First-principles data

Calculations on Bi1 S1 Sc2 in R$\bar{3}$m, No. 166 with DFT (r2SCAN) yield an energy of formation of -1.39 eV/atom.
With r2SCAN+U+rVV10, we obtain for Br16 Cl8 Mo7 V1 in Cm, No. 8 an energy of formation of -1.01 eV/atom.
Calculations on Bi8NbSb7O32 in P-1 with DFT (r2SCAN) yield an energy of formation of -1.60 eV/atom.
Calculations on Be1 La3 S7 Sc1 in P6$_{3}$, No. 173 with DFT (r2SCAN) yield an energy of formation of -2.19 eV/atom.
Calculations on Sc4InTe6 in Cmcm with r2SCAN+rVV10 yield an energy of formation of -1.22 eV/atom.
Calculations on Mg2Ag5Sn in P4/mmm with DFT (r2SCAN) yield an energy of formation of -0.11 eV/atom.
Calculations on Fe4 P2 Sc1 in P4$_{2}$/mnm, No. 136 with DFT (r2SCAN) yield an energy of formation of -0.61 eV/atom.
With r2SCAN+rVV10, we obtain for Ba$_{2}$Si (dibarium silicide) in Pnma, No. 62 an energy of formation of -0.47 eV/atom. Experimentally, it has a formation enthalpy of -107 kJ/mol, or -0.371 eV/atom (powder, Knudsen effusion vapour pressures).
With DFT (r2SCAN), we obtain for Bi1 O2 Sc2 in I4/mmm, No. 139 an energy of formation of -2.78 eV/atom.
With r2SCAN+rVV10, we obtain for Co1 O6 Ra4 in R$\bar{3}$c, No. 167 an energy of formation of -2.25 eV/atom.
With DFT (PBEsol), we obtain for Heusler Ni$_{2}$NbGa in Fm$\bar{3}$m, No. 225 an energy of formation of -0.38 eV/atom.
Calculations on Cd1 Ge1 K2 S4 in I$\bar{4}$2m, No. 121 with r2SCAN+rVV10 yield an energy of formation of -1.04 eV/atom.